DFT results

According to PBEsol, Pd₃PtSe₄S₄ (No. 2) has a volume of 20 Å³ per atom.
At the PBE+D3(BJ) level, HfZrV₂Te₈ (No. 10) shows a volume of 26 Å³ per atom.
At the PBE level, MoN (P63/mmc) shows a volume of 10 Å³ per atom. In experiments on MoN (P63mc), the volume is 10.01 Å³/atom (diffraction).
According to PBEsol, InGaCdO₄ (No. 160) has a volume of 13 Å³ per atom.
At the SevenNet-l3i5 (machine-learned potential) level, TiIrO₄ (No. 65) shows a volume of 11 Å³ per atom.
At the PBE+D3 level, cubic perovskite CaRbF₃ shows a volume of 18 Å³ per atom. Experiment gives it a volume of 17.56 Å³/atom (diffraction).
According to r2SCAN, MgZnO₂ (No. 65) has a volume of 12 Å³ per atom.
According to PBEsol, MgCd₃O₄ (No. 6) has a volume of 15 Å³ per atom.
At the SCAN level, Sn₃Ge₅ (No. 8) shows a volume of 27 Å³ per atom.
According to PBE+D3(BJ), gallium(III) phosphide (No. 166) has a volume of 21 Å³ per atom. As measured, GaP (F-43m) has a volume of 20.24 Å³/atom (diffraction).
According to PET-MAD-S 1.6 (machine-learned potential), Ga₅AlN₃As₃ (No. 6) has a volume of 16 Å³ per atom.
According to PET-MAD-S 1.6 (machine-learned potential), CdHgTe₂ (No. 115) has a volume of 35 Å³ per atom.
According to PET-MAD-S 1.6+D3(BJ) (machine-learned potential), BaMgC2O6 (R-3m) has a volume of 12 Å³ per atom. In experiments on it, the volume is 12.21 Å³/atom (diffraction).
According to PBEsol, Heusler MnCo2Si (Fm-3m) has a volume of 11 Å³ per atom. When it is measured, the volume is 11.09 Å³/atom (diffraction).
At the r2SCAN level, Al4PSb3 (Pmm2) shows a volume of 27 Å³ per atom.
At the PET-OMat-S+D3(BJ) (machine-learned potential) level, beryllium dichloride (No. 164) shows a volume of 17 Å³ per atom. In the lab, BeCl2 (Ibam) shows a volume of 22.58 Å³/atom (diffraction).
At the r2SCAN level, indium monobismuthide (No. 71) shows a volume of 30 Å³ per atom. Measurements on InBi (P4/nmm) find a volume of 29.88 Å³/atom (diffraction).
According to MACE-MPA-0 (machine-learned potential), scandium orthotantalate (No. 36) has a volume of 13 Å³ per atom.
At the PBE+D3(BJ) level, rhombohedral Bi2Se3 (R-3m) shows a volume of 28 Å³ per atom. Experiment gives it a volume of 28.38 Å³/atom (diffraction).
At the rev-vdW-DF2 level, alpha-SnSe (Pnma) shows a volume of 27 Å³ per atom. Measurements on SnSe (Fm-3m) find a volume of 27.27 Å³/atom (diffraction).
According to PET-MAD-S 1.6 (machine-learned potential), YB₂C₂ (No. 127) has a volume of 10 Å³ per atom.
At the PBE level, LiCl (P63mc) shows a volume of 21 Å³ per atom. In the lab, LiCl (Fm-3m) shows a volume of 17.00 Å³/atom (diffraction).
According to PET-OMat-S (machine-learned potential), AgSb (No. 123) has a volume of 23 Å³ per atom.
According to PET-OMat-S (machine-learned potential), Ta2AsP (Imm2) has a volume of 17 Å³ per atom.
According to PBEsol, Pt5Rh3 (I4/mmm) has a volume of 14 Å³ per atom.
According to PBEsol, rock-salt vanadium monocarbide (No. 225) has a volume of 9 Å³ per atom. In experiments on it, the volume is 9.14 Å³/atom (diffraction).
At the r2SCAN level, ThCoAu (No. 194) shows a volume of 21 Å³ per atom.
At the PBEsol level, MgIn₂Sb (No. 8) shows a volume of 25 Å³ per atom.
According to PBEsol, SnGe (No. 216) has a volume of 30 Å³ per atom.
According to PBE, Sc₂CSe (No. 156) has a volume of 21 Å³ per atom.
According to r2SCAN, Pd₄Sb₄Te₃Se (No. 146) has a volume of 24 Å³ per atom.
According to LDA, TaPbSeS (No. 157) has a volume of 22 Å³ per atom.